Nb5Si3 (niobium silicide) (I4/mcm) by AM05 -> a 6.540 Å, c-axis lattice parameter 11.792 Å [observed: a = 10.026, c = 5.072 Å (β, W5Si3 type)]
Th3Si2 (P4/mbm) by OFR2 -> a 7.800 Å, c-axis lattice parameter 4.119 Å [observed: a = 7.835, c = 4.154 Å (tetragonal)]
rock-salt VN (Fm-3m) by vdW-DF-cx -> B0 340 GPa [observed: VN (Fm-3m): bulk modulus 268 GPa (single crystal, film, Voigt-Reuss-Hill average of measured single-crystal elastic constants)]
rock-salt CZr (Fm-3m), at the r2SCAN geometry by RPA -> energy required to separate the solid into free neutral atoms 7.52 eV atom⁻¹ [observed: cohesive energy 1530 kJ/mol (B1)]